Calculated properties

GLLB-SC predicts that a freestanding sheet of MgGeI4 has a calculated band-gap energy of 3.8 eV.

LDA (VWN) predicts that Ag3Mo (space group No. 225) (remark: not the ground state) has an electronic density of states near the Fermi level (within about 0.2 eV) of 1.218 states/eV per atom, a Fermi-surface average of vF of 1.703 10⁵ m/s, a spin polarisation near the Fermi level of 38.19 % and a maximum local spin moment of 0.359 Bohr magnetons.

PBE gives ordered AlP0.6As0.4 (space group No. 160) a unit-cell parameter a of 3.956 Å, a cell parameter along the c axis of 48.46 Å, a calculated density of 2.864 g/cm3 and an average distance from each atom to its closest neighbor of 2.402 Å.

PBE gives Zn2CdO3 (space group Cmc21) (+2% biaxial strain in the (001) plane) a mean atomic volume of 14 Å³ per atom.

SevenNet-l3i5 (machine-learned potential) gives In2AuSn (space group No. 156) a formation energy per atom of 0.0 eV per atom.

MACE-MPA-0 (machine-learned potential) gives ordered PbS0.2Te0.8 (space group No. 160) (remark: without LO-TO splitting) an ω_max(Γ) of 173 cm-1.

PET-OMat-S (machine-learned potential) predicts that PtNi3Si4 (space group No. 6) (-1.6% biaxial strain parallel to (001)) has a mean atomic volume of 13 Å³ per atom.

optB88-vdW gives InGaSe2 (space group P3m1) a hole effective mass (harmonic mean over directions) of 0.199 m₀.

PBEsol gives PbGe2 (space group No. 164) a mean atomic volume of 29 Å³ per atom.

vdW-DF-C09 predicts that cubic germanium monosulfide (space group No. 225) has a calculated band-gap energy of 0.0 eV. Measurements on GeS (orthorhombic, Pnma) find a band gap of 1.8 eV.

LDA predicts that CoNi2Si6 (space group No. 65) has a mean atomic volume of 13 Å³ per atom.

PET-MAD-S 1.6 (machine-learned potential) gives GeSi11 (space group No. 8) a GH of 54.71 GPa, a VRH Young's modulus of 135.3 GPa, a Hill-averaged Poisson ratio of 0.237, a Vickers hardness HV from an empirical formula of 8.261 GPa, a longitudinal acoustic velocity (polycrystalline average) of 7.822 km s⁻¹ and a shear sound speed (polycrystalline) of 4.593 km s⁻¹.

SevenNet-0 (machine-learned potential) predicts that Mn2FeNi9 (space group No. 123) has a GH of 59.87 GPa, a VRH Young's modulus of 161.2 GPa, a C11 of 230.9 GPa, a C12 of 146.0 GPa, a C13 of 147.9 GPa and a C33 of 229.5 GPa.

PBEsol predicts that BaSr3Si4N8 (space group Cm) (+3% biaxial strain in the (001) plane, other dimensions held) has an average distance from each atom to its closest neighbor of 1.973 Å, a minimum first-shell distance around Sr of 2.608 Å and a longest Sr bond length in the first coordination shell of 2.955 Å.

revPBE predicts that iridium(IV) sulfide (space group No. 58) has a mean atomic volume of 17 Å³ per atom. Experiment gives IrS2 (Pnma) a volume of 16.54 Å³/atom (diffraction).

rev-vdW-DF2 gives rock-salt cesium hydride (space group No. 225) a bulk modulus of 10 GPa. Measurements on it find a bulk modulus of 8 GPa (powder, high-pressure X-ray diffraction).